Simulation summary

| formula | symmetry | case | theory | volume per atom [Å³ per atom] | expt. |
|---|---|---|---|---|---|
| Sc4Al3N7 | R-3m | -1.5% biaxial strain in the (0001) plane | r²SCAN | 10 | - |
| B2 RuGa | - | - | LAK | 14 | volume = 13.64 Å³/atom (diffraction) |
| InGa2AlAs4 | Pm | - | PET-OMAD-S (machine-learned potential) | 24 | - |
| CuPt-ordered In0.5Ga0.5As | - | +2.4% biaxial strain in the (0001) plane | PBEsol | 26 | - |